First-principles data

BiZn2VO6 [P-1]
functional: HSE06
computed least direct gap: 4.07 eV
computed band gap with spin-orbit coupling: 3.98 eV
measured: band gap = 2.4 eV (powder, diffuse reflectance)

Ag₁₆PdSn₇Te₁₆Se₈ [Pm]
functional: r2SCAN+rVV10
bulk modulus: 43 GPa

β′-molybdenum trioxide(0 1 2)
functional: r2SCAN+U+rVV10
surface energy: 0.63 J/m²

Sr3V2O8 [R-3m], (10-11) surface
functional: r2SCAN+rVV10
remark: about 2.0 eV more on a face of like energy; the crystal distorts in a learned potential
semilocal electron affinity: 1.19 eV
semilocal ionisation energy: 5.30 eV